Computed values

Experiment gives bulk MgO (Fm-3m) a band gap of 7.8 eV (direct). r²SCAN+D4 gives the (110) surface plane of zinc-blende MgO (film thickness 8.2 Å) a calculated direct band gap of 3.561 eV. DFT-PBE predicts that a sheet of WMoSSe3 (space group Cm) (1 layer) has a calculated direct band gap of 1.558 eV. DFT-PBE gives a sheet of HfSSe (space group P3m1) (3 layers) a calculated direct band gap of 1.591 eV. HSE06@PBE gives CdZn2S2Se (space group P3m1) a calculated direct band gap of 1.579 eV. When bulk CuGaSSe (I-42d) is measured, the optical gap is 1.92 eV (temperature not clearly stated, probably 77 K, absorption). DFT (LDA) predicts that the (010) surface plane of CuGaSSe (space group Cc) (film thickness 11.5 Å) has a calculated direct band gap of 0.987 eV. In the lab, bulk Ga0.5In0.5P (alloy, F-43m) shows a band gap of 1.85 eV (direct). HSE06@PBE predicts that the (112̄0) surface plane of InGaP₂ (space group P3m1) (film thickness 6.1 Å) has a calculated direct band gap of 2.116 eV. HSE06@PBE gives the (010) surface of Ge5STe4 (space group Cm) (6.2 Å film) a calculated direct band gap of 1.078 eV. vdW-DF predicts that the (010) surface plane of AlBN₂ (space group Pmc2₁) (film thickness 15.1 Å) has a calculated direct band gap of 2.258 eV. HSE06@PBE predicts that the (100) surface plane of CsRbGa₂S₄ (space group C2) (film thickness 17.7 Å) has a calculated direct band gap of 3.610 eV. PBE0@PBE gives KMgSb (space group P6₃mc) a calculated direct band gap of 1.873 eV. hybrid DFT (HSE06) predicts that a two-dimensional structure of BiSbTe₃ (space group R3m) (3-layer-thick film) has a calculated direct band gap of 0.565 eV. HSE06@PBE predicts that ZnSiN₂ (space group R3m) has a calculated direct band gap of 2.066 eV. When RbCl (Fm-3m) is measured, the band gap is 8.2 eV (NaCl type). HSE06@PBE gives rock-salt RbCl (space group Fm-3m) a calculated direct band gap of 6.231 eV. HSEsol predicts that a two-dimensional structure of SnSb₂Te₄ (space group R3̄m) (1L nanosheet) has a calculated direct band gap of 0.980 eV. Measurements on AgGaTe2 (I-42d) find a band gap of 1.32 eV. DFT-PBE predicts that chalcopyrite AgGaTe₂ has a calculated direct band gap of 0.343 eV. Experiment gives bulk AlP (zincblende, F-43m) a smallest direct gap of 3.63 eV (4 K, optical). DFT-PBEsol predicts that the (11-20) surface of wurtzite AlP (space group P63mc) (9.7 Å film) has a calculated direct band gap of 1.829 eV.